First-principles data

As measured, LaI2 (I4/mmm) has a volume of 35.81 Å³/atom (diffraction). With r2SCAN+rVV10, we obtain for monoclinic LaI2 (P21/m, monoclinic) a V/N of 41 A^3/atom.
With rev-vdW-DF2, we obtain for CsAs4O6F (P1) a V/N of 19 A^3/atom.
With r²SCAN, we obtain for tetragonal ZnFe2S4 (I-4, tetragonal) a V/N of 21 A^3/atom.
Calculations on Cs2PoCl6 (Fm-3m) with r2SCAN+rVV10 yield a V/N of 32 A^3/atom.
Calculations on orthorhombic Cu3VTe4 (Fmm2, orthorhombic) with r²SCAN yield a V/N of 25 A^3/atom.
With PBE+D3, we obtain for triclinic P2NH3S2 (P1, triclinic) a V/N of 16 A^3/atom.
Calculations on monoclinic H2TeO4 (P21/c, monoclinic) with r2SCAN+rVV10 yield a V/N of 9 A^3/atom.
Calculations on orthorhombic RbOH (P212121, orthorhombic) with r²SCAN yield a V/N of 16 A^3/atom.
Calculations on rhombohedral NaNbTeO6 (R3, rhombohedral) with r²SCAN yield a V/N of 12 A^3/atom.
Calculations on orthorhombic LiSbS2 (Pna21, orthorhombic) with r²SCAN yield a V/N of 22 A^3/atom.
Calculations on orthorhombic MoRuAs2 (Pmn21, orthorhombic) with r²SCAN yield a V/N of 16 A^3/atom.
As measured, Sc2MnRh5B2 (P4/mbm) has a volume of 13.43 Å³/atom (diffraction). Calculations on tetragonal Sc2MnRh5B2 (P4/mbm, tetragonal) with GGA-PBE yield a V/N of 13 A^3/atom.
With r2SCAN+rVV10, we obtain for hexagonal Ba2SrI3Br3 (P-6, hexagonal) a V/N of 36 A^3/atom.
Calculations on monoclinic KIr(PO4)2 (C2/m, monoclinic) with r²SCAN yield a V/N of 14 A^3/atom.
With r2SCAN+rVV10, we obtain for CsNi2AuSe4 (Cmmm) a V/N of 28 A^3/atom.
Calculations on Cs2TlBiBr6 (Fm-3m) with r2SCAN+rVV10 yield a V/N of 41 A^3/atom.
Calculations on rhombohedral NiBe8B (R3m, rhombohedral) with r²SCAN yield a V/N of 8 A^3/atom.
Calculations on triclinic Li2Mn2O5 (P-1, triclinic) with r²SCAN yield a V/N of 9 A^3/atom.
Calculations on K3AuPb4 (Pmmn) with r2SCAN+rVV10 yield a V/N of 37 A^3/atom.
With r²SCAN, we obtain for hexagonal LiTiB4 (P6/mmm, hexagonal) a V/N of 9 A^3/atom.
Calculations on LiMnP (P4/nmm) with r²SCAN yield a V/N of 16 A^3/atom.
With r²SCAN, we obtain for rhombohedral Hf2CoAl3 (R-3m, rhombohedral) a V/N of 16 A^3/atom.
With r2SCAN+rVV10, we obtain for trigonal PdSnI6 (P-31c, trigonal) a V/N of 35 A^3/atom.
Calculations on rhombohedral HgNi3SbO8 (R-3m, rhombohedral) with r2SCAN+U yield a V/N of 14 A^3/atom.